DFT results

| Compound | Symmetry | Case | experiment | Method | Remark | Result |
|---|---|---|---|---|---|---|
| C15 HfV2 | Fd-3m | - | - | r2SCAN+SOC | - | density of states within about 0.2 eV of the Fermi energy 2.202 states/eV per atom |
| L10 PdFe | P4/mmm | - | ordered moment 3.01 μB (for Fe, extrapolated from room temperature to 0 K, by neutron diffraction) | GGA-PBE | - | density of states within about 0.2 eV of the Fermi energy 0.690 states/eV per atom; average Fermi velocity 4.634 10⁵ m/s; spin polarization ratio near the Fermi energy -61.87 %; largest single-site spin moment (m$_{max}$) 2.963 μ_B |
| trigonal PdTeSe | P3m1, no. 156 | - | - | rev-vdW-DF2 | - | density of states within about 0.2 eV of the Fermi energy 0.486 states/eV per atom |
| Ti5Nb | Pmmm | - | - | LDA | - | density of states within about 0.2 eV of the Fermi energy 1.757 states/eV per atom |
| MoW6Co | P-6m2 | - | - | GGA-PBEsol | - | density of states within about 0.2 eV of the Fermi energy 1.249 states/eV per atom; spin polarization ratio near the Fermi energy -15.41 %; largest single-site spin moment (m$_{max}$) 0.578 μ_B |
| trigonal MnFeNi | P3m1, no. 156 | - | - | LDA | - | density of states within about 0.2 eV of the Fermi energy 1.266 states/eV per atom; average Fermi velocity 2.823 10⁵ m/s |
| tetragonal AuInO$_2$ | P4mm, no. 99 | constrained to the AuGaO$_2$ lattice | - | GGA-PBE | - | density of states within about 0.2 eV of the Fermi energy 0.659 states/eV per atom; average Fermi velocity 2.155 10⁵ m/s |
| monoclinic CoPtGeSi | Pm, no. 6 | - | - | GGA-PBE | - | density of states within about 0.2 eV of the Fermi energy 0.226 states/eV per atom |
| SnSSe | - | sheet, constrained to the MoSSe lattice | - | PBEsol+SOC | - | density of states within about 0.2 eV of the Fermi energy 0.625 states/eV per atom |
| tetragonal copper cadmium lead oxide (CuCdPb2O4) | P4mm | - | - | LDA+U | - | density of states within about 0.2 eV of the Fermi energy 0.268 states/eV per atom |
| cubic Ba$_2$TiRuO$_6$ | Fm$\bar{3}$m, no. 225 | - | - | GGA-PBE | - | density of states within about 0.2 eV of the Fermi energy 0.246 states/eV per atom; spin polarization ratio near the Fermi energy -85.81 %; largest single-site spin moment (m$_{max}$) 1.348 μ_B |
| Nb4TaN5 | P-6m2 | +1% uniaxial strain along [0001] | - | GGA-PBEsol | - | density of states within about 0.2 eV of the Fermi energy 0.090 states/eV per atom; ΔE vs. the undeformed cell 2.377 meV/atom; σ (uniaxial, tension positive) 7.499 GPa |
| rhombohedral NbCrCSi | R3m, no. 160 | P = 6 GPa | - | PBE+rVV10L | - | density of states within about 0.2 eV of the Fermi energy 0.871 states/eV per atom; average Fermi velocity 2.625 10⁵ m/s; spin polarization ratio near the Fermi energy -15.19 %; largest single-site spin moment (m$_{max}$) 0.649 μ_B |
| hexagonal MoSiC$_2$ | P6$_3$mc, no. 186 | - | - | revTPSS | - | density of states within about 0.2 eV of the Fermi energy 0.444 states/eV per atom |
| Si2Sb2O | I4/mmm | - | - | GGA-PBE | - | density of states within about 0.2 eV of the Fermi energy 0.360 states/eV per atom |
| PdPt5 | P-6m2 | - | - | GGA-PBEsol | - | density of states within about 0.2 eV of the Fermi energy 1.926 states/eV per atom |
| D022 tantalum trialuminide | - | -2% [001] uniaxial strain | - | LDA | - | density of states within about 0.2 eV of the Fermi energy 0.144 states/eV per atom; ΔE vs. the undeformed cell 5.529 meV/atom; σ (uniaxial, tension positive) -5.781 GPa; average Fermi velocity 3.375 10⁵ m/s |
| NbWS3Se | P3m1 | -2% uniaxial strain along [11-20] | - | optB86b-vdW | - | density of states within about 0.2 eV of the Fermi energy 0.445 states/eV per atom |
| hexagonal Sc$_2$FeO$_3$S | P$\bar{6}$m2, no. 187 | - | - | GGA-PBEsol | doubtful | density of states within about 0.2 eV of the Fermi energy 0.218 states/eV per atom; spin polarization ratio near the Fermi energy -61.85 % |
| W2CrAlN2 | P4mm | - | - | GGA-PBEsol | - | density of states within about 0.2 eV of the Fermi energy 0.594 states/eV per atom |
| hcp chromium | - | - | - | GGA-PBE | - | density of states within about 0.2 eV of the Fermi energy 1.557 states/eV per atom; average Fermi velocity 3.149 10⁵ m/s |
| trigonal ReMoS$_2$Te$_2$ | P3m1, no. 156 | - | - | r2SCAN+rVV10 | - | density of states within about 0.2 eV of the Fermi energy 0.450 states/eV per atom |
| tetragonal AgSbF$_2$Br$_2$ | P4mm, no. 99 | - | - | revPBE+D3(BJ) | - | density of states within about 0.2 eV of the Fermi energy 0.101 states/eV per atom |
| tetragonal HfWO$_4$ | P4/mmm, no. 123 | ε$_{biax}$ = +3% in the (110) plane | - | GGA-PBEsol | - | density of states within about 0.2 eV of the Fermi energy 0.822 states/eV per atom; ΔE vs. the undeformed cell 31.12 meV/atom; average in-plane stress (σ$_{xx}$ + σ$_{yy}$)/2 (tensile > 0) 16.09 GPa |